First-principles data

According to r2SCAN, NbGaPb₂O₆ in R3 has an electron effective mass of 0.81 m_e.
According to PBEsol, RaSi in Cmcm has a minimum eigenvalue of the electron-phonon resistivity tensor ρe-ph at 300 K of 23.66 μΩ·cm, a ρ_max/ρ_min over crystal directions of 6.45, a Ziman resistivity ρe-ph at T = 77 K of 8.55 μΩ·cm, a temperature coefficient of the phonon-limited resistivity at 300 K of 0.36 % per K, a Drude transport lifetime τtr at T = 300 K of 17.6 fs and an unscreened plasma energy ħω_p calculated with the PBEsol functional of 2.39 eV.
At the r²SCAN, of the electrons alone, at long wavelengths level, Na2BeB2O5 in C2 shows an index of refraction (n) of 1.512 and a double refraction of 0.103.
According to r²SCAN+rVV10, SnPBr in P3m1 has a computed Kane energy at the minimum direct band gap of 7.00 eV and a computed absorption onset relative to the band gap of 0.04 eV.
At the r2SCAN level, PdCa₂B₂N₂ in Immm shows a formation energy from the elements of -0.9 eV/atom.
At the r²SCAN+rVV10 level, Cu₃Te₂Se in Pmm2 shows a minimum plasma energy over polarizations of 1.02 eV, a total solar absorptance of a smooth, flat surface of 51 %, a localized surface plasmon resonance quality factor −ε1/ε2 at 633 nm of 0.56, a R at 633 nm of 46 %, a luminous transmittance in daylight (10 nm film) of 71 % and a polarization-dependent reflectance difference (633 nm) of 53 points.
At the r2SCAN level, Bi₃Pt₃Li₄ in Imm2 shows a formation energy from the elements of -0.5 eV/atom.
At the phonons alone in r²SCAN, at 300 K level, Be₂Ni₆H₃ in P4/mmm shows a r2SCAN electron mean free path at 300 K of 13.4 nm.
At the r²SCAN+rVV10, from the Fermi surface level, Pt₁₆Pr₄B₃ in Pmm2 shows an average plasma frequency of 3.11 eV.
At the r²SCAN+rVV10 level, PtP₂I₂ in P2₁/c shows a magnetization M of 0.0 Bohr magnetons per atom.
At the r2SCAN level, PdBa₂O₄ in I4/mmm shows a density of 6.78 g/cc, a ΔE vs. competing phases of 46 meV/atom, an E_coh per atom of 4.77 eV/atom and a total DOS at the Fermi energy of 0.53 per eV per atom.
According to phonons alone in r²SCAN, at 300 K, Cu₂Mg₂GeSi in P4/nmm has a r2SCAN electron mean free path at 300 K of 15.7 nm.
At the r²SCAN+rVV10 level, ScLuAs₂ in R3̄m shows a density of 7.16 g/cc, a ΔE vs. competing phases of 6 meV/atom, an E_coh per atom of 5.39 eV/atom and a total DOS at the Fermi energy of 0.10 per eV per atom.
At the PBEsol level, LiNiRhGe in F-43m shows a resistivity of a square wire of width 8 nm at 300 K of 28.5 μΩ·cm.
Measurements on PbSb2O6 (P-31m) find a band gap of 3.54 eV (powder, UV-vis diffuse reflectance). According to HSE06, PbSb₂O₆ in P3̄1m has a computed band gap of 3.5 eV.
At the r²SCAN+U level, Li2CuFeF6 in P1 shows an atomic volume of 11 A^3/atom.
At the r2SCAN level, Pd₂SrSi₂ in I4/mmm shows a formation energy from the elements of -0.8 eV/atom.
At the r²SCAN+rVV10 level, MoO₃·H₂O in Cmc2₁ shows a frequency of the lowest-lying optical mode of -60 cm⁻¹ and a highest optical phonon frequency for q → 0 including the nonanalytic term of 3538 cm⁻¹.
At the r2SCAN level, CrSI in P4₂/mmc shows an electron effective mass of 0.30 m_e.
According to r²SCAN+rVV10 with independent particles and HSE06's gap, at long wavelengths, CaN₆ in Fddd has a static birefringence Δn (IPA) of 0.669 and an independent-particle refractive index in the long-wavelength limit of 1.94.
According to r²SCAN+rVV10, HgLi₂OBr₂ in Cmc2₁ has a density of 5.17 g/cc, a ΔE vs. competing phases of -10 meV/atom and an E_coh per atom of 2.98 eV/atom.
According to r2SCAN, ZrPbS₃ in Pnma has a r2SCAN-calculated ε_inf of 10.87.
According to r²SCAN+D4, ScOI in P2₁/c has a density of 4.53 g/cc and a ΔE vs. competing phases of 7 meV/atom.
At the r2SCAN level, Mn₂CrP₁₂ in C2/c shows an optical dielectric constant of 21.65, a min ω_opt(Γ) of 151 cm⁻¹ and a highest optical phonon frequency for q → 0 including the nonanalytic term of 532 cm⁻¹.
At the a fit to the RPA's screening (on r²SCAN's bands) level, BeSrSiO₄ in I4̄ shows an inverse range of the dielectric screening of 1.43 Å⁻¹.
According to r²SCAN+rVV10, averaged at 300 K, InCl in P4/nmm has an average effective mass of holes of 0.81 m_e.
At the HSE06 level, AuICl₂ in C222₁ shows a computed band gap of 1.2 eV.
At the r²SCAN+rVV10 level, AlNaS₂ in Cc shows an atomic volume of 21 A^3/atom.
According to r2SCAN, Ti₅MgK₂O₁₂ in Amm2 has a formation energy from the elements of -3.1 eV/atom.
At the r²SCAN, averaged at 300 K level, LiAgO in Cmme shows an average effective mass of holes of 0.78 m_e.
According to r2SCAN, LiCuSb in P4/nmm has a density of 5.92 g/cc, a ΔE vs. competing phases of 10 meV/atom, an E_coh per atom of 3.01 eV/atom and a total DOS at the Fermi energy of 0.31 per eV per atom.
According to r²SCAN+rVV10, PtPb4 in P4/mcc has a magnetization M of 0.0 Bohr magnetons per atom.